Simulation summary

- Al2B5N7 (Cm), Cd substituting for Al, 1 in 6: hybrid DFT (HSE06) computed widest gap near the Fermi level 2.510 eV, computed gap between filled and empty levels 0.746 eV, net spin moment of the cell 1 μB, largest spin moment on one atom 0.196 μB
- rhombohedral BiPd2Sr (#166), Mg on the Bi site, site fraction 1/8: PET-OMat-S (machine-learned potential) substitution energy -0.10 eV
- tetragonal Cd3Mg2Se2Te3 (#119), Bi on the Mg site, site fraction 1/6: TM net spin moment of the cell 0.947 μB, largest spin moment on one atom 0.290 μB
- tetragonal Zn2CdSTe2(100) (#119), d_slab = 8.4 Å: r2SCAN+D3(BJ)-ATM surface energy 0.36 J/m2
- monoclinic In2Al2GaBP6 (#8): DFT (PBEsol) formation energy -0.26 eV/atom
- orthorhombic PtLa2N2 (#69): vdW-DF3-opt2 density of states within about 0.4 eV of the Fermi level 0.192 states/eV per atom
- monoclinic Al2InBP4 (#6): r2SCAN+rVV10 computed widest gap near the Fermi level 0.768 eV, computed gap between filled and empty levels 0.768 eV
- orthorhombic copper metasilicate (CuSiO3) (#51), Pd on the Cu site, site fraction 1/6: AK13 (remark: not the ground state; doubtful) computed widest gap near the Fermi level 2.221 eV [experimental value: undoped CuSiO3 (dehydrated dioptase, R-3): band gap 3.52 eV (powder, 300 K, UV-VIS reflectance)]
- tetragonal Rh2Ti2Y (#139): DFT (PBEsol) elastic constant C33 180.3 GPa, elastic constant C44 32.94 GPa, Poisson's ratio (Hill average) 0.393, longitudinal speed of sound in a polycrystal 5.052 km/s, transverse speed of sound in a polycrystal 2.123 km/s, elastic Debye temperature 270.1 K
- Sc3In2Te6 (C2/m), (110) surface, 11.9 Å film: hybrid DFT (HSE06) electron affinity 4.58 eV
- rhombohedral Pb4MgS2Se3(11-20) (#160), d_slab = 6.2 Å: hybrid DFT (HSE06) (remark: doubtful: the cells may differ in a second way, such as a distortion that only some of them made, so their differences needn't come from the stated change) mean distance to the nearest neighbour 2.648 Å, distance between the film's outermost nuclei 4.389 Å, shortest distance between two atoms 2.358 Å
- Cs5F4Cl (C2/m), (110) surface, 8.1 Å film: PET-MAD-S 1.6 (machine-learned potential) surface energy 0.28 J/m2
- Mn2Pd6Ag (C2/m), (100) surface, 4.1 Å film: DFT (r2SCAN) (remark: not the ground state) mean distance to the nearest neighbour 2.601 Å, distance between the film's outermost nuclei 2.649 Å, shortest distance between two atoms 2.540 Å
- La2AsSe (P4/mmm), (110) surface, 12.1 Å film: DFT (r2SCAN) mean distance to the nearest neighbour 2.996 Å, distance between the film's outermost nuclei 9.342 Å, shortest distance between two atoms 2.918 Å
- tetragonal Tl2SeBr6(101) (#87), d_slab = 5.9 Å: DFT (LDA) ionization potential 6.92 eV
- tetragonal indium(III) phosphate (InPO4) (#82): hybrid DFT (HSE06) computed widest gap near the Fermi level 5.310 eV, computed gap between filled and empty levels 5.310 eV [experimental value: InPO4 (orthorhombic, Cmcm): band gap 4.5 eV]
- indium(III) antimonide (InSb), (110) slab, ca. 8 Å thick, outermost antimony exchanged for nitrogen: SCAN+rVV10 work function 4.47 eV
- inverse trirutile Cr2TeO6(001), d_slab = 18.3 Å: hybrid DFT (HSE06) largest spin moment on one atom 2.609 μB
- NiAu3As8 (R-3), neutral As vacancy (next to 1 As, 2 Au and 1 Ni), 24-atom cell, from the pure elements: rev-vdW-DF2 (remark: doubtful: it includes the strain energy of another functional's geometry) formation energy 1.34 eV
- Tl5Br4I (C2/m), (100) surface, 13.5 Å film: MACE-MPA-0 (machine-learned potential) surface energy 0.16 J/m2
- WMoS3Se (Cm), neutral Mo vacancy, 36-atom cell, from the pure elements: r2SCAN+D3(BJ) formation energy 6.76 eV
- cubic Ni3Ta (#223): DFT (r2SCAN) lattice constant a 4.609 Å
- tetragonal Bi2AlGa(110) (#122), d_slab = 4.5 Å: DFT (LDA) ionization potential 4.56 eV
- tetragonal RhIr2Cr (#139), neutral vacancy on the Ir sublattice, 32-atom supercell, referenced to the pure elements: SevenNet-0 (machine-learned potential) formation energy 2.04 eV
- trigonal platinum ditelluride (PtTe2) (#164), In on the Pt site, site fraction 1/9: DFT (PBEsol) (remark: doubtful: it relaxed to a cell whose proportions differ from the given one's by over 8%) substitution energy 1.11 eV
- Ru5PdGa6 (Immm), (001) surface, 19.1 Å film: DFT (r2SCAN) surface energy 1.89 J/m2
- ZnPdYb, (001) slab, film thickness ~8 Å: hybrid DFT (HSE06) density of states within about 0.2 eV of the Fermi level 0.389 states/eV per atom
- rhombohedral Ga6Au6NiCo2 (#146): DFT (r2SCAN) computed band gap 0.00 eV
- monoclinic Zn4Mg2Se5Te (#8): OFR2 (remark: doubtful: it includes the strain energy of another functional's geometry) formation energy -0.86 eV/atom
- monoclinic NbTa4Hf3C8 (#8): DFT (r2SCAN) density of states within about 0.4 eV of the Fermi level 0.270 states/eV per atom
- La2Ni9Si (Cmmm), neutral Ni vacancy (site 2 of 4), 36-atom cell, from the pure elements: hybrid DFT (HSE06) (remark: doubtful: it includes the strain energy of another functional's geometry) formation energy 1.48 eV
- tetragonal Ni4MgAs2 (#136): DFT (LDA) density of states within about 0.4 eV of the Fermi level 0.610 states/eV per atom